Computed values

crystal; space group; case; method; remark; energy of formation [eV per atom]; experimental value
Ta2Ti3WRu6; Immm; -; DFT-r2SCAN; -; -0.50; -
La4FeRuRh2Ge8; Cm; -; DFT-PBEsol; -; -0.77; -
monoclinic Sr2AlGeP; P2_1/m; -; DFT-PBEsol; -; -0.73; -
tetragonal Zr2PdAl2; P4/mbm; -; DFT-PBEsol; -; -0.63; -
rhombohedral MgRh4Zn3; R-3m; -; DFT-HSE06; doubtful: it includes the strain energy of another functional's geometry; -0.56; -
LaNi4Ge2; I4/mcm; -; optPBE-vdW; doubtful: it includes the strain energy of another functional's geometry; -0.46; -
Hf3Zr2Se10; C2/m; sheet, 1 layer; r2SCAN+D3(BJ); -; -1.47; -
cubic TiNiZnIn; F-43m; -; DFT (LDA); doubtful: it includes the strain energy of another functional's geometry; -0.24; -
orthorhombic La2Sb; Pnma; -; DFT-PBEsol; doubtful: it relaxed to a cell whose proportions differ from the given one's by over 8%; -0.87; La2Sb (I4/mmm): formation enthalpy = -293.8 kJ/mol (300 K, direct-reaction isoperibol calorimetry)
monoclinic In2GaAl3N6; Pm; -; WC; doubtful: it includes the strain energy of another functional's geometry; -0.76; -
hexagonal LaRhGa; P6_3/mmc; -; PET-OMAD-S (machine-learned potential); doubtful: it relaxed to a cell whose proportions differ from the given one's by over 8%; -0.75; -
hexagonal Hf6VSb2; P-62m; -; DFT (LDA); doubtful: it includes the strain energy of another functional's geometry; -0.37; -
monoclinic ScIn2Ga2N5; Cm; -; DFT-PBEsol; -; -0.52; -
Mg4SeTe3; Amm2; -; DFT-r2SCAN; -; -1.14; -
rhombohedral K3InF4; R3m; -; DFT-HSE06; -; -2.52; -
Mo3Al8; C2/m; -; DFT-r2SCAN; -; -0.38; -
orthorhombic LaPd3Ge; Imma; -; DFT-HSE06; -; -0.90; -
Sc2Mn2Ga2C; C2/m; -; r2SCAN+rVV10; doubtful: it includes the strain energy of another functional's geometry; -0.45; -
monoclinic WSnS2Se2; Cm; nanosheet, 1 layer thick; r2SCAN+SOC; doubtful: it includes the strain energy of another functional's geometry; -0.26; -
monoclinic V7W2Mo2; C2/m; -; DFT-HSE06; doubtful: it includes the strain energy of another functional's geometry; -0.08; -
tetragonal SrIrBN; P4/nmm; -; optB88-vdW; doubtful: it includes the strain energy of another functional's geometry; -1.06; -
monoclinic Nb3WNi4Ge4; Pm; -; DFT-PBEsol; -; -0.46; -
orthorhombic LaZrCu; Cmcm; -; PET-MAD-S 1.6 (machine-learned potential); -; -0.06; -
tetragonal AgZn2Ga; P4/mmm; -; DFT-PBEsol; -; -0.01; -